DFT results

PBEsol gives O2 Si1 (No. 92) (under 6 GPa pressure) an atomic volume of 11.5 Å^3/atom. When O2 Si1 (P3221) at ambient pressure is measured, the volume is 12.57 Å³/atom (diffraction).
PBE gives Ni6 Si2 Y3 (No. 229) an atomic volume of 15.3 Å^3/atom.
SevenNet-0 (machine-learned potential) gives Ag1 In2 Ni3 (No. 107) an atomic volume of 16.3 Å^3/atom.
r²SCAN+D4 predicts that Ga2SeS (P63mc) (-1% biaxial strain in the (0001) plane) has an atomic volume of 22.8 Å^3/atom.
PBEsol predicts that ordered HgS<sub>0.5</sub>Se<sub>0.5</sub> (No. 156) (-3.6% biaxial strain parallel to (0001)) has an atomic volume of 26.2 Å^3/atom.
WC gives Ge1 Mo1 Si3 W1 (No. 38) an atomic volume of 13.8 Å^3/atom.
PBE predicts that CO2 (I-4m2) has an atomic volume of 8.2 Å^3/atom. Experiment gives CO2 (Pa-3) a volume of 14.82 Å³/atom (150 K, diffraction).
CHGNet 0.3.0 (machine-learned potential) predicts that MgO (Fm-3m) (+1.5% biaxial strain in the (111) plane) has an atomic volume of 9.8 Å^3/atom. Measurements on unstrained MgO (Fm-3m) find a volume of 9.34 Å³/atom (diffraction).
rev-vdW-DF2 predicts that rock-salt SnTe (Fm-3m) has an atomic volume of 32.3 Å^3/atom. When it is measured, the volume is 31.45 Å³/atom (diffraction).
PBE predicts that Co1 Zn1 (No. 187) (+0.75% biaxial strain parallel to (0001)) has an atomic volume of 12.4 Å^3/atom.
SevenNet-0 (machine-learned potential) predicts that In2 P1 Te1 (No. 166) has an atomic volume of 26.0 Å^3/atom.
LDA gives C3 Ge1 Sn4 (No. 156) (+1.5% biaxial strain parallel to (11-20)) an atomic volume of 18.1 Å^3/atom.
PET-OMat-S (machine-learned potential) gives F1 Mn1 Sb1 Sr1 (No. 129) (+0.75% biaxial strain parallel to (001)) (remark: doubtful: it relaxed to a cell whose proportions differ from the given one's by over 8%) an atomic volume of 24.1 Å^3/atom.
r²SCAN gives Ge1 Mo1 Si3 V1 (No. 38) an atomic volume of 13.4 Å^3/atom.
MACE-MPA-0 (machine-learned potential) predicts that Ti2MoN3 (Immm) (at 4 GPa) has an atomic volume of 9.6 Å^3/atom.
CHGNet 0.3.0 (machine-learned potential) predicts that O4 Ta1 V1 (No. 65) has an atomic volume of 11.5 Å^3/atom.
PBE gives Mg2SnS4 (Pnma) (-1.2% uniaxial strain along [010]) an atomic volume of 22.1 Å^3/atom.
r²SCAN+rVV10 predicts that O4 Si1 Zr1 (No. 119) has an atomic volume of 11.4 Å^3/atom. In the lab, O4 Si1 Zr1 (I41/amd) shows a volume of 10.90 Å³/atom (diffraction).
PET-OMAD-S (machine-learned potential) predicts that Cd4HgS5 (P3m1) (+0.8% uniaxial strain along [0001]) has an atomic volume of 24.9 Å^3/atom.
PET-MAD-S 1.6 (machine-learned potential) gives Cd3 Se1 Te2 (No. 164) an atomic volume of 26.4 Å^3/atom.
PET-MAD-S 1.6+D3(BJ) (machine-learned potential) predicts that WMoS3Se (P3m1) (-1% biaxial strain in the (0001) plane) has an atomic volume of 18.2 Å^3/atom.
PBEsol predicts that Zr2CN (P4/mmm) (-1.5% uniaxial strain along [001]) has an atomic volume of 12.2 Å^3/atom.
PET-MAD-S 1.6 (machine-learned potential) predicts that kotoite (Mg<sub>3</sub>B<sub>2</sub>O<sub>6</sub>) (+1.5% biaxial strain parallel to (010)) has an atomic volume of 9.5 Å^3/atom. Experimentally, unstrained Mg3B2O6 (Pnnm) has a volume of 9.29 Å³/atom (diffraction).
LDA predicts that HfVO4 (I-4m2) (started as I-4m2) has an atomic volume of 11.9 Å^3/atom.